Task: estimate the DFT (r2SCAN) result for gallium substituting for tin (Ga_Sn) in α-PbO2-type tin(IV) oxide in Pbcn (1 of 8 replaced).
Answer: substitution energy 1.90 eV

Task: estimate the RPBE result for Al2PAs in R3m (remark: doubtful: it includes the strain energy of another functional's geometry).
Answer: energy of formation -0.54 eV per atom

Task: estimate the DFT-LDA result for a (10-10) slab of wurtzite germanium carbide (slab thickness 8.4 Å, H-passivated).
Answer: electron affinity 1.79 eV

Q: What does r²SCAN+D3(BJ) give for tin substituting for titanium (Sn_Ti) in α-titanous chloride (with 25% tin)?
A: The lattice constant a is 6.390 Å, the lattice constant c is 17.11 Å, the mean distance from the doped site to its 6 nearest neighbours is 2.723 Å and the change in volume per atom is 12.40 %.

Q: What does DFT (PBEsol) give for the (110) surface of LiH in Fm-3m (18.3 Å film)?
A: The surface energy is 0.80 J/m².

Q: What does HSEsol give for R-manganese(IV) oxide (remark: not the ground state)?
A: The net moment is 1.00 μB per atom.

As measured, GaAl2N3 (alloy, P63mc) has a band gap of 4.87 eV (film, optical transmittance and reflectance).
Task: estimate the hybrid DFT (HSE06) result for GaAl2N3 in P3m1.
Answer: theoretical widest gap near the Fermi level 4.299 eV and theoretical gap between filled and empty levels 4.299 eV

Q: What does DFT (PBE) give for a (100) slab of TiZrSi2 in Pmn21 (7.5-Å-thick slab)?
A: The density of states within about 0.2 eV of the Fermi level is 0.600 states/eV per atom.

Q: What does SevenNet-l3i5 (machine-learned potential) give for zinc-blende BiTl?
A: The energy of formation is 0.18 eV per atom.

When ZnWO4 (P2/c) is measured, the volume is 11.07 Å³/atom (293 K, diffraction).
Task: estimate the PET-OMat-S (machine-learned potential) result for monoclinic zinc tungsten oxide.
Answer: volume 11.6 Å³ per atom

Q: What does PBE+D3(BJ) give for an atomically thin sheet of BiSbSeTe2 in Pm (2L) (remark: doubtful)?
A: The ionization potential is 4.80 eV.

Task: estimate the DFT (PBE) result for titanium substituting for niobium (Ti_Nb) (site 1 of 2) in Nb2LiNaO6 in R3 (with 25% titanium).
Answer: net spin moment of the cell 0.998 μB and largest spin moment on one atom 0.151 μB

Q: What does DFT (PBEsol) give for a (111) slab of Ti2Ni in Fm-3m (16.7-Å-thick slab)?
A: The density of states within about 0.2 eV of the Fermi level is 1.723 states/eV per atom.

Q: What does DFT (PBE) give for molybdenum substituting for cobalt (Mo_Co) in Co2Zr in Fd-3m (with 25% molybdenum)?
A: The density of states within about 0.4 eV of the Fermi level is 1.079 states/eV per atom.

Task: estimate the DFT-LDA result for a neutral Cs interstitial in CsB3C5 in Amm2 (36-atom cell, from the pure elements) (remark: doubtful: it includes the strain energy of another functional's geometry).
Answer: defect formation energy -1.39 eV

Task: estimate the MS2 result for an atomically thin sheet of MgGeSi2O6 in R3 (1 layer thick) (remark: doubtful).
Answer: ionization potential 4.50 eV

Task: estimate the HSE06@PBE result for a (11-20) slab of LiNaCl2 in R-3m (9.4-Å-thick slab).
Answer: theoretical smallest direct gap 5.919 eV

Task: estimate the DFT (PBE) result for neutral phosphorus on the gallium site (P_Ga) (site 5 of 5) in AlGa5P6 in P1 (24-atom supercell).
Answer: mean outward shift of the defect site's first shell of neighbours 0.007 Å and largest shift of a host atom 0.078 Å

Q: What does PET-MAD-S 1.6 (machine-learned potential) give for BeGeAs2 in P3m1?
A: The energy of formation is -0.17 eV per atom.

Task: estimate the DFT (r2SCAN) result for a (010) slab of VTi2Zr3C6 in C2/m (4.8-Å-thick slab) (remark: doubtful: it includes the strain energy of another functional's geometry).
Answer: surface energy 3.48 J/m²

As measured, PdSeS (PdS2 type) has a band gap of 0.65 eV.
Task: estimate the DFT (PBE) result for PdSeS in P212121 (remark: doubtful: it relaxed to a cell whose proportions differ from the given one's by over 8%).
Answer: theoretical widest gap near the Fermi level 0.499 eV

Task: estimate the DFT (PBE) result for a (11-20) slab of Ge2SiC in R3m (3.5-Å-thick slab).
Answer: electron affinity 4.20 eV

Q: What does DFT (PBE) give for AlSc5N6 in C2/m?
A: The energy of formation is -1.74 eV per atom.

Q: What does DFT (PBEsol) give for a (110) slab of GaAlAu in F-43m (10.6-Å-thick slab)?
A: The surface energy is 1.13 J/m².